r2SCAN meta-GGA predicts that LaIr<sub>2</sub>Si<sub>2</sub> in I4/mmm has a r2SCAN resistivity of a square wire of width 8 nm at 300 K of 17.2 uOhm cm.
DFT (PBE) gives LiGaAl in Cmcm (wavelength: 250, thickness: 10) a C* value in CIELAB colour space of 5, a solar-weighted absorptance of a planar surface of 26 %, a visible light transmittance of a 10 nm thick film of 7 % and a width of the photon-energy interval showing hyperbolic behaviour of 0.00 eV.
r2SCAN meta-GGA gives TaSiS in P4/nmm a heat of formation of -0.7 eV/atom.
HSE06 hybrid DFT gives rubidium bisulfate in P1 a mean atomic volume of 16 Å³/atom. When RbHSO4 (P21/c) is measured, the volume is 15.04 Å³/atom (diffraction).
r2SCAN meta-GGA predicts that SrMg<sub>2</sub>Pt in Cmcm has a mean absorption cross section per unit volume of a small sphere in water at wavelengths from 700 to 1350 nm of 5.8 μm² per μm³ and a mean absorption cross section per unit volume of a small sphere in water at wavelengths from 400 to 700 nm of 31.1 μm² per μm³.
HSE06 hybrid DFT gives Li<sub>3</sub>CaNbO<sub>5</sub> in P1 a mean atomic volume of 11 Å³/atom.
r2SCAN+rVV10 gives ScInOBr2 in Cmcm a mean atomic volume of 25 Å³/atom.
isotropic Eliashberg theory in PBEsol gives L12 La3In in Pm-3m an isotropic Eliashberg T<sub>c</sub> of 10.8 K. Experiment gives it a superconducting temperature of 10.4 K (maximum reported value).